Simulation summary

Formula & Symmetry & Case & Method & Remark & V/N [Å^3/atom] & experimental value \\
\hline
V2OsP2 & Pnnm & - & PBE & - & 13.1 & - \\
magnesium nickel oxide (MgNi₂O₃) & P3̄m1, #164 & -3% (0001) biaxial strain & PET-OMat-S (machine-learned potential) & - & 9.1 & - \\
europium magnesium oxide (Eu₂MgO₃) & Immm, #71 & -1.6% (010) biaxial strain & MACE-MPA-0 (machine-learned potential) & - & 14.0 & - \\
fcc Ti & - & - & MEAM (force field) & - & 17.6 & Ti (P63/mmc): volume 17.66 Å³/atom (diffraction) \\
intermetallic Re₃Ir & I4/mmm, #139 & +2% (001) biaxial strain & r2SCAN & - & 14.9 & - \\
CSi₇ & Amm2, #38 & +1.2% (100) biaxial strain & GFN1-xTB (tight binding) & - & 19.4 & - \\
scandium ruthenium nickel oxide (ScRuNi₂O₆) & R3, #146 & - & PBEsol & not the ground state; doubtful & 10.1 & - \\
zinc-blende HfC & - & - & PBEsol & - & 15.7 & - \\
V5B2Si & I4/mcm & -2% biaxial strain in the (001) plane & PET-OMat-S (machine-learned potential) & - & 10.9 & unstrained V5B2Si (I4/mcm): volume 11.38 Å³/atom (diffraction) \\
MgY2O4 & I4/mmm & at 4 GPa & PBEsol & - & 11.5 & - \\
ordered Si₀.₅Sn₀.₅ & R3m, #160 & -1% (0001) biaxial strain & PET-OMat-S (machine-learned potential) & - & 27.4 & - \\
intermetallic Fe₆PtAu & P4/mmm, #123 & +0.75% [110] uniaxial strain & PBEsol & - & 12.6 & - \\
Li₆CS & P6̄m2, #187 & - & r2SCAN & - & 12.0 & - \\
GeSiN₂O & Cm, #8 & -0.5% (001) biaxial strain & MACE-MPA-0 (machine-learned potential) & - & 13.0 & - \\
In₄NAs₃ & Pmm2, #25 & +2% (010) biaxial strain & CHGNet 0.3.0 (machine-learned potential) & - & 25.9 & - \\
Cd5Hg3Te8 & Cm & - & Stillinger-Weber (force field) & - & 33.9 & - \\